At the r2SCAN+U level, Fe3AsO6 (R3) shows a formation energy of -1.40 eV per atom.
At the r2SCAN level, Cu2Hf2O5 (Immm) shows a formation energy of -2.42 eV per atom.
At the HSE06 level, RbF (Cmcm) shows a calculated least direct gap of 8.01 eV. Experiment gives RbF (Fm-3m) a band gap of 10.3 eV.
At the r2SCAN level, AgAsO3 (R-3) shows a volume of 11.9 Å³ per atom. In experiments on AgAsO3 (Pca21), the volume is 13.57 Å³/atom (diffraction).
At the r2SCAN+rVV10 level, MgSc2TaS6 (P-31m) shows a volume of 19.8 Å³ per atom.
According to r2SCAN+rVV10, InSnSb (P3m1) has a density of 6.83 g/cm³, a cohesive energy of 2.99 eV/atom and a states at Fermi level of 0.355 per eV per atom.
According to r2SCAN, AlTiSc2 (P3m1) has a volume of 20.3 Å³ per atom.
At the r2SCAN level, NbIrCu (Pnma) shows a magnetic moment of 0.00 μB per atom.